Computed values

Au (Fm-3m, no. 225), substitutional Ga atom, 3.7% Ga-doped by PBE → unit cell dimension a 4.154 Å, ⟨d⟩ from the doped site to its 12 NNs 2.914 Å, relative change in mean atomic volume -0.167 %
ordered Zr₀.₇₅Ti₀.₂₅N (P4/mmm, no. 123), C substitutional on N (next to 1 Ti and 5 Zr), 1-in-16 replacement by r²SCAN → unit cell dimension a 3.205 Å, c-axis length 9.032 Å, ⟨d⟩ from the doped site to its 6 NNs 2.241 Å, relative change in mean atomic volume 0.556 %
GeS₄Sb₂ (R3m, no. 160), As substitutional on S (site 3 of 4), 1-in-16 replacement by rev-vdW-DF2 → unit cell dimension a 3.863 Å, c-axis length 37.56 Å, ⟨d⟩ from the doped site to its 6 NNs 2.888 Å, relative change in mean atomic volume -0.784 %
ILiOPb (C2/m, no. 12) by PBE → unit cell dimension a 14.44 Å, b-axis length 4.093 Å, c-axis length 8.606 Å, ρ_calc 5.639 g/cm³, avg. NN distance rNN 2.178 Å, cell angle beta (conventional cell) 124.2 degrees
Ta3Al5 (Pmmm), Zr substituting for Ta (next to 10 Al and 2 Ta), under +1.2% of biaxial strain in the (010) plane, 8.33% Zr by PBE → unit cell dimension a 3.909 Å, b-axis length 4.062 Å, c-axis length 8.397 Å, ⟨d⟩ from the doped site to its 12 NNs 2.908 Å, relative change in mean atomic volume 0.614 %
Ta3MoS6 (R3) by PBEsol → unit cell dimension a 5.690 Å, c-axis length 18.35 Å
ordered In₀.₂₅Ga₀.₇₅Te (P3m1, no. 156), Cl substitutional on Te (site 4 of 4), biaxial ε∥ = +2% on (0001), 25% Cl by PBE+D3(BJ) → unit cell dimension a 4.216 Å, c-axis length 15.78 Å, ⟨d⟩ from the doped site to its 3 NNs 2.563 Å, relative change in mean atomic volume -4.370 %
LaFe4P12 (Im-3), Mn substituting for Fe, 12.5% Mn by PBE → unit cell dimension a 7.854 Å, ⟨d⟩ from the doped site to its 6 NNs 2.334 Å, relative change in mean atomic volume 1.056 %
ordered ZnSe₀.₅Te₀.₅ (R3m, no. 160), As substitutional on Se, 1-in-7 replacement by r²SCAN → unit cell dimension a 4.151 Å, c-axis length 20.49 Å, ⟨d⟩ from the doped site to its 4 NNs 2.397 Å, relative change in mean atomic volume -0.483 %
C₂TaZr (R-3m, no. 166) by PBE → unit cell dimension a 3.236 Å, c-axis length 15.94 Å
InN₆Sc₂Y₃ (P3m1, no. 156), Hf substitutional on Sc (site 1 of 2), 1-in-6 replacement by PBEsol → unit cell dimension a 3.328 Å, c-axis length 16.18 Å, ⟨d⟩ from the doped site to its 6 NNs 2.239 Å, relative change in mean atomic volume 0.013 %
ilmenite-type AsLiO₃, F substitutional on O, 1-in-24 replacement by PBEsol → unit cell dimension a 4.887 Å, c-axis length 14.22 Å, ⟨d⟩ from the doped site to its 3 NNs 2.010 Å, relative change in mean atomic volume 1.980 %
CoAl (R-3m) by PBEsol → unit cell dimension a 2.684 Å, c-axis length 11.57 Å, ρ_calc 5.932 g/cm³, avg. NN distance rNN 2.473 Å, closest atom–atom distance 2.473 Å; vs observed: CoAl (B2, Pm-3m): density 6.14 g/cm³ (from lattice parameters)
Bi₂Ca (Cmcm, no. 63) by r²SCAN → unit cell dimension a 4.778 Å, b-axis length 17.33 Å, c-axis length 4.530 Å, ρ_calc 8.108 g/cm³, avg. NN distance rNN 3.272 Å, closest atom–atom distance 3.155 Å; vs observed: a = 4.697, b = 17.069, c = 4.613 Å (diffraction, on the paper's own axes)
ordered Hf₀.₅Zr₀.₅S₂ (P2/m, no. 10), As substitutional on S (next to 1 Hf and 2 Zr), (100) biaxial strain ε = +2% ({0001} in hexagonal indices), substitution fraction 1/16 by PBE+D3(BJ) → unit cell dimension a 5.622 Å, b-axis length 3.694 Å, c-axis length 6.395 Å, ⟨d⟩ from the doped site to its 3 NNs 2.689 Å, relative change in mean atomic volume -1.325 %
CdZnSSe (R3m) by PBEsol → unit cell dimension a 4.048 Å, c-axis length 19.88 Å